First-principles data

With PET-OMat-S+D3(BJ) (machine-learned potential), we obtain for paraguanajuatite (Bi$_{2}$Se$_{3}$) (-0.5% axial strain in the [11$\bar{2}$0] direction) a volume of 28 Å³/atom. Experiment gives unstrained Bi2Se3 (R-3m) a volume of 28.38 Å³/atom (diffraction).
With r2SCAN, we obtain for NiTi (P31m) (under an applied pressure of 8 GPa) a density of states within about 0.4 eV of the Fermi level of 0.886 states/eV per atom, a spin polarisation near the Fermi level of 21.15 % and a largest spin moment on one atom of 0.376 μB.
Calculations on NiSi$_{2}$P$_{3}$ (Cm) (atomic ordering with Cm symmetry) with PBEsol yield a density of states within about 0.4 eV of the Fermi level of 0.306 states/eV per atom and an energy relative to the Imm2 order of 45.88 meV/atom.
With PBEsol, we obtain for Bi$_{2}$RuFeO$_{6}$ (R$\bar{3}$m) a formation energy of -1.0 eV/atom.
With r2SCAN+rVV10, we obtain for As$_{2}$STe$_{2}$ (R$\bar{3}$m) an electron effective mass of 0.10 m_e.
With PET-OMat-S (machine-learned potential), we obtain for Mn3FeNi4 (P4/mmm) a lowest optical phonon at the zone centre (negative if imaginary) of 88.35 cm⁻¹.
With PBEsol, we obtain for Sc$_{3}$YSe$_{3}$S$_{3}$ (R3) a hole mass (harmonic mean over directions) of 0.474 m_e.
Calculations on Ag$_{2}$AlTlS$_{4}$ (I$\bar{4}$) with OFR2 yield a calculated smallest direct gap of 0.592 eV.
Calculations on C$_{9}$H$_{6}$AuClN$_{3}$PS$_{3}$ (P$\bar{1}$) (under an applied pressure of 6 GPa) with rVV10 (remark: doubtful: the cell isn't fully relaxed) yield a hole mass (harmonic mean over directions) of 1.342 m_e.
Calculations on Fe$_{3}$Ir$_{2}$PdNi$_{6}$ (Pmm2) with HSE06 yield a density of states within about 0.4 eV of the Fermi level of 0.270 states/eV per atom, a spin polarisation near the Fermi level of 7.11 % and a largest spin moment on one atom of 3.567 μB.
With v2-sregTM, we obtain for ZrV$_{2}$C (Cmcm) ((010) biaxial strain, ε = -2.4%) a density of states within about 0.2 eV of the Fermi level of 0.740 states/eV per atom.
With r2SCAN, we obtain for InAl$_{3}$P$_{3}$Sb (Pmm2) (+1% axial strain in the [001] direction) a volume of 24 Å³/atom.
Calculations on MgSc$_{2}$HfO$_{6}$ (R3) with HSE06 yield a volume of 12 Å³/atom.
Calculations on In$_{2}$Al$_{2}$P$_{3}$Sb (R3m) with LDA yield a density of states within about 0.2 eV of the Fermi level of 0.077 states/eV per atom.
Calculations on Al6BAs7 (R3m) (+0.75% biaxial strain in the (0001) plane) with PBEsol (remark: doubtful: the gap is so narrow that the bands may be inverted) yield a hole mass (harmonic mean over directions) of 0.164 m_e.
With r2SCAN-L, we obtain for WC-type WN a volume of 10 Å³/atom. As measured, it has a volume of 10.23 Å³/atom (diffraction).
With PBEsol, we obtain for V$_{2}$Ti$_{2}$O$_{7}$ (Fd$\bar{3}$m) a magnetic moment of 0.4 μB/atom.
With HSE06, we obtain for Ru$_{2}$Si$_{3}$ (P$\bar{4}$c2) (constrained to the Pt$_{2}$Si$_{3}$ lattice) a calculated band gap of 0.5 eV. When unstrained Ru2Si3 (high-temperature, P-4c2) is measured, the band gap is 0.44 eV (thermal gap).
Calculations on C$_{4}$Cl$_{4}$S$_{3}$ (P$\bar{1}$) ((001) biaxial strain, ε = -0.75%) with HSE06+D3 yield a calculated smallest direct gap of 3.331 eV, an energy relative to the unstrained cell of 0.206 meV/atom and a mean in-plane stress, positive in tension of -0.101 GPa.
Calculations on In$_{3}$GaAs$_{3}$Sb (Amm2) (constrained to the In$_{3}$GaP$_{3}$Sb lattice) with HSE06 yield a calculated band gap of 0.8 eV.
With r2SCAN, we obtain for Rb2PdPtO4 (P1) a density of 5.178 g/cm³, a mean distance to the nearest neighbour of 2.179 Å, a lattice constant a of 7.661 Å, a lattice constant b of 8.825 Å and a lattice constant c of 8.826 Å.
With r2SCAN, we obtain for TiRu$_{4}$Al$_{3}$ (P4/mmm) a density of 8.159 g/cm³ and a mean distance to the nearest neighbour of 2.594 Å.
With r2SCAN, we obtain for Pb$_{3}$Cd$_{2}$S$_{3}$Te$_{2}$ (R3m) (+1.5% axial strain in the [1$\bar{1}$00] direction) a volume of 27 Å³/atom.
With TPSSh, we obtain for CsAg$_{2}$OCl (P4/mmm) a calculated band gap of 1.1 eV.